{"compound": "Sb2O5", "space_group": "C2/c", "experiment": "formation enthalpy -971.9 kJ/mol (298 K, Barin thermochemical tables)", "method": "r2SCANh", "formation energy from the elements [eV per atom]": -1.41}
{"compound": "RaSrTh2O6", "space_group": "Pmc21", "method": "DFT-r2SCAN", "formation energy from the elements [eV per atom]": -3.58}
{"compound": "Li2MgS2", "space_group": "Pmn21", "method": "DFT-r2SCAN", "formation energy from the elements [eV per atom]": -1.55}
{"compound": "Ra3Fe4CrO12", "space_group": "C2", "method": "PBE+U", "formation energy from the elements [eV per atom]": -2.22}
{"compound": "Cd2(OH)3F", "space_group": "Imm2", "method": "r2SCAN+D4", "formation energy from the elements [eV per atom]": -1.41}
{"compound": "MgMnS2", "space_group": "P-6m2", "method": "r2SCAN+rVV10", "formation energy from the elements [eV per atom]": -1.38}
{"compound": "rock-salt YAs", "space_group": "Fm-3m", "experiment": "formation enthalpy -1.68 eV/atom (298 K, thermochemical tables)", "method": "DFT-r2SCAN", "formation energy from the elements [eV per atom]": -1.82}
{"compound": "Pb2FeIF6", "space_group": "P321", "method": "r2SCAN+U", "formation energy from the elements [eV per atom]": -2.12}
{"compound": "silicon(IV) oxide", "space_group": "I41/amd", "experiment": "SiO2 (α-quartz, P3121): formation enthalpy -217.75 kcal/mol, or -3.1475 eV/atom (298 K, fluorine bomb calorimetry)", "method": "DFT-r2SCAN", "formation energy from the elements [eV per atom]": -3.00}
{"compound": "B3PO3", "space_group": "R3", "method": "DFT-r2SCAN", "formation energy from the elements [eV per atom]": -1.64}
{"compound": "CsVCl6", "space_group": "R-3m", "method": "r2SCAN+rVV10", "formation energy from the elements [eV per atom]": -1.58}
{"compound": "bismuth vanadium tetraoxide", "space_group": "Cmc21", "method": "DFT-PBE", "formation energy from the elements [eV per atom]": -1.85}
{"compound": "ScNi2Ge", "space_group": "Cmcm", "method": "DFT-r2SCAN", "formation energy from the elements [eV per atom]": -0.59}
{"compound": "LiPt4Zn3", "space_group": "Pmmm", "method": "DFT-r2SCAN", "formation energy from the elements [eV per atom]": -0.62}
{"compound": "vanadium oxide dichloride", "space_group": "Imm2", "experiment": "VOCl2 (Immm): formation enthalpy -165 kcal/mol, or -1.789 eV/atom (298 K)", "method": "r2SCAN+U", "formation energy from the elements [eV per atom]": -1.76}
{"compound": "SnGe4Te5", "space_group": "I4/mmm", "method": "r2SCAN+rVV10", "formation energy from the elements [eV per atom]": -0.05}